Simulation summary

Within r²SCAN, Re3WSc2 (P6_3/mmc, hexagonal) is found to have a volume per atom of 17.4 Å^3/atom.

Within PBE0, Ta2Sr2K2Cs3O8F3 (P2_1/c, monoclinic) is found to have a net magnetization of 0.00 μ_B/atom.

Within r²SCAN, Pt9Rh3La4 (Pm-3m, cubic) (remark: the magnetic order is undecided) is found to have a largest atomic magnetic moment of 0.59 Bohr magnetons, a magnetization of 0.11 T, a modulus of the electron spin polarization P(E_F) of 30 % and an E(lowest non-FM order) − E(FM) of 2 meV per magnetic atom.

A dilute solid solution of oxygen in Hf3YCaN5 (R3m, rhombohedral) was studied in r²SCAN, where its heat of solution of oxygen on the nitrogen sublattice equals -6.98 eV, its solution energy of O on the N site at saturation equals -0.56 eV and its relaxation volume of O on the N site equals -3.3 Å^3.

AlBeMgAgTe4 (Pc, monoclinic) was studied in a search for surface states (r²SCAN+rVV10), where its calculated energy range of the band gap covered by surface states equals 0.04 eV and its calculated intrusion of empty surface bands into the bulk gap equals 0.04 eV.

The (131) surface of Pt2NiMo3 (Cmmm, orthorhombic) was studied in r²SCAN, where its surface energy γ equals 2.37 J/m2.

The (010) surface of Ta3TiS6 (Cmcm, orthorhombic) was studied in r²SCAN+rVV10, where its WF equals 4.09 eV.

Within RPBE, the (101) surface of L10 PdMn (P4/mmm, tetragonal) (remark: on (101), nearest to Mn) is found to have a RPBE energy of CO2 fragments coadsorbed on neighboring sites of 0.13 eV.

L12 NiPt3 (Pm-3m) was studied in r²SCAN, where its net magnetization equals 0.00 μ_B/atom.

BCAO (BaCo2(AsO4)2) (R-3, rhombohedral) was studied in r²SCAN+U, where its bulk modulus B equals 67 GPa.

The (10-2) surface of sodium pyrosulfate (Na2S2O7) (P-1, triclinic) was studied in r²SCAN, where its surface energy γ equals 0.29 J/m2.

Within r²SCAN, the (30-31) surface of Pd3W (P6_3/mmc, hexagonal) is found to have a surface energy γ of 1.99 J/m2.

Within GGA-PBEsol, Na4Sb2O5 (Cm, monoclinic) is found to have a theoretical density of 4.21 g/cm^3 and an energy relative to the most stable decomposition products of 113 meV per atom.

PbSiO4 (I4_1/amd, tetragonal) was studied in r²SCAN+rVV10, where its net magnetization equals 0.00 μ_B/atom.

TlAl7P8S32 (P-4) was studied in HSE06+D3, where its theoretical density equals 2.69 g/cm^3.

Within r²SCAN, the (102) surface of GaHg2NaSe4 (I-4, tetragonal) is found to have a surface energy γ of 0.24 J/m2.

Within r²SCAN, RuSi31 (I-43m) is found to have a G-modulus of 66 GPa and a Young's modulus of 161 GPa.

Within r²SCAN, Al2GaAgP2S2 (Pmc2_1, orthorhombic) is found to have a volume per atom of 20.9 Å^3/atom.

As measured, Ba3(PO4)2 (R-3m) has a volume of 14.54 Å³/atom (diffraction). barium phosphate (Ba3(PO4)2) (R-3m, rhombohedral) was studied in r²SCAN, where its volume per atom equals 14.7 Å^3/atom.

In11TlSi12Se36 (P321, trigonal) was studied in HSE06+D3, where its calculated E_g equals 1.33 eV.

F on the O site in Hf2CaSrO6 (P4_2mc, tetragonal) was studied in a hydrogen-like model (on r²SCAN+rVV10's band mass) (remark: a hydrogen-like estimate), where its ionisation energy of the defect's deepest level with respect to the nearer band edge (HSE06) equals 0.01 eV and its HSE06 dopant donor ionization energy E_C − E_D equals 0.01 eV.

Mg3TeSe2 (Imm2, orthorhombic) was studied in r²SCAN+rVV10, where its G-modulus equals 16 GPa and its Young's modulus equals 43 GPa.

Sn5CuPd4Zr5 (Imm2, orthorhombic) was studied in r²SCAN, where its bulk modulus B equals 126 GPa.

Within QSGW, TeSe3 (P3_121, trigonal) is found to have a calculated E_g of 1.56 eV.

The (101) surface of HoCoSi (Pnma) was studied in r²SCAN (remark: on (101), nearest to Co and Ho), where its energy of dissociatively adsorbed CH4 with adjacent fragments, using the r²SCAN functional equals -0.21 eV.

Within r²SCAN, Al4ScRbCTeSe5 (Cm, monoclinic) is found to have a theoretical density of 4.12 g/cm^3, an energy relative to the most stable decomposition products of 40 meV per atom and a cohesive energy (E_coh) of 4.28 eV/atom.

Within r²SCAN+rVV10, Ca3TeSeS (Imm2, orthorhombic) is found to have a bulk modulus B of 51 GPa.

A neutral vacant O site in double perovskite ZrMgLa2O6 was studied in HSE06, where its change in total cell magnetization due to one vacancy equals 0.00 Bohr magnetons.

Within r²SCAN, the (100) surface of TlSr16Bi8Sc6RhO48 (P-1) is found to have a surface energy γ of 1.22 J/m2.

orthorhombic platinum monogermanide was studied in r²SCAN, where its theoretical density equals 13.54 g/cm^3, its energy relative to the most stable decomposition products equals -32 meV per atom, its cohesive energy (E_coh) equals 5.25 eV/atom and its total DOS at the Fermi energy equals 0.24 per eV per atom.

The (111) surface of Au2HfAl (Fm-3m) was studied in r²SCAN, where its surface energy γ equals 1.17 J/m2.

Within r²SCAN+D4, Cd(NH3)F2·H2O (Cm, monoclinic) is found to have a heat of formation of -1.23 eV/atom.